With r2SCAN meta-GGA, we obtain for Ta₃NbMo₂ (#139) (-0.5% biaxial strain in the (001) plane) a lattice constant a of 4.565 Å, a lattice constant c of 19.60 Å, a density of 13.46 g/cm³, a mean distance to the nearest neighbour of 2.795 Å, a shortest distance from Nb to its first shell of neighbours of 2.815 Å and a longest distance from Nb to its first shell of neighbours of 2.821 Å. With PET-MAD-S 1.6 (machine-learned potential), we obtain for cubic barium titanate (#221) (-1.6% biaxial strain in the (001) plane) a volume of 12 Å³/atom. Experimentally, unstrained BaTiO3 (Pm-3m) has a volume of 12.86 Å³/atom (diffraction). Calculations on TiCoIrAl (#93) (on the lattice of TiCoNiAl) with DFT (PBEsol) yield a net moment of 0.2 μB/atom. With r2SCAN+SOC, we obtain for MgGa2SnN4 (Pmm2) a mean electron mass of 0.14 m_e. With SG4, we obtain for B2PSb (R3m) a bulk modulus of 132 GPa. Calculations on AuPd₄In (#65) with HSE06 hybrid DFT (remark: doubtful: it relaxed to a cell whose proportions differ from the given one's by over 8%) yield a lowest optical phonon at the zone centre (negative if imaginary) of 72.61 cm⁻¹. With DSH, we obtain for C₃ClN (#11) (at 3 GPa) a theoretical band gap of 5.8 eV. With AM05, we obtain for Ag₂AuAl (#123) a density of states within about 0.2 eV of the Fermi level of 0.285 states/eV per atom, a mean Fermi velocity of 9.398 10⁵ m/s, a shear modulus (Hill average) of 26.73 GPa, a Young's modulus (Hill average) of 74.93 GPa, an elastic constant C11 of 167.7 GPa and an elastic constant C12 of 92.37 GPa. Calculations on C₆H₁₄N₄O₆ (#14) (+1.5% biaxial strain in the (100) plane) with rVV10 (remark: doubtful) yield a mean electron mass of 7.06 m_e. Calculations on zinc aluminate spinel (#227) (+4.5% shear strain between [001] and [110]) with GLLB-SC yield a mean electron mass of 0.40 m_e. Calculations on BiVF6 (R-3) with DFT (PBEsol) yield a density of states within about 0.2 eV of the Fermi level of 0.949 states/eV per atom, a spin polarisation near the Fermi level of 100 % and a largest spin moment on one atom of 1.708 μB. Calculations on Sc₂MnNi (#123) with HSE06 hybrid DFT (remark: doubtful) yield a volume of 18 Å³/atom.